GaN (gallium nitride) was studied in PBEsol0, where its computed band gap equals 3.41 eV. Experiment gives GaN (P63mc) a band gap of 3.36 eV (hexagonal, 300 K).

trigonal RbAg3O2 [P-3m1, #164] (at the lattice parameters of CsAg3O2) was studied in LAK, where its computed band gap equals 1.43 eV.

Within PBEsol+D3(BJ), ZnTe [F-43m] (-3% biaxial strain in the (110) plane) is found to have a computed band gap of 1.31 eV. As measured, unstrained ZnTe (F-43m) has a band gap of 2.39 eV (2 K).

Within PBE, monoclinic GePSe3 [C2/m, #12] is found to have a computed band gap of 0.65 eV.

Within HSE06@PBE, Mg2SnGeO6 [R3] is found to have a computed band gap of 4.89 eV.

Mn3Co5 [Im-3m] was studied in PBEsol, where its computed band gap equals 0.00 eV.

Within HSE06@PBE, cubic CaF2 (calcium fluoride) [Fm-3m, #225] is found to have a computed band gap of 9.51 eV. In the lab, it shows a band gap of 12.0 eV (approximate value).

monoclinic Bi4NO4Br [C2/m, #12] (-1.5% uniaxial deformation along [010]) was studied in PBEsol, where its computed band gap equals 0.56 eV.

A 2D slab of Hg3AsSe4I (+1% in-plane biaxial strain) was studied in PBEsol, where its computed band gap equals 1.81 eV.

Cs2ZrBrI5 [I4mm] was studied in LDA, where its computed band gap equals 1.46 eV.

Na2LiClBr2 [P3m1] (-3% biaxial strain in the (0001) plane, other dimensions held) was studied in PBE+D3, where its computed band gap equals 4.38 eV.

Within TPSS, tetragonal MgAg5Cd4 [P4/mmm, #123] is found to have a computed band gap of 0.00 eV.

Within LDA, hcp yttrium [P6_3/mmc, #194] (-0.75% uniaxial deformation along [11-20]) is found to have a computed band gap of 0.00 eV. When unstrained Y (α, P63/mmc) is measured, the band gap is 0 eV (a metal, no gap).

Within rev-vdW-DF2, monoclinic Mg2ZnSn2 [P2/c, #13] is found to have a computed band gap of 0.00 eV.

MnPtNi2 [Pmmm] was studied in LDA, where its computed band gap equals 0.00 eV.

monoclinic In2Al2PAs3 [Pm, #6] was studied in HSE06@PBE, where its computed band gap equals 1.57 eV.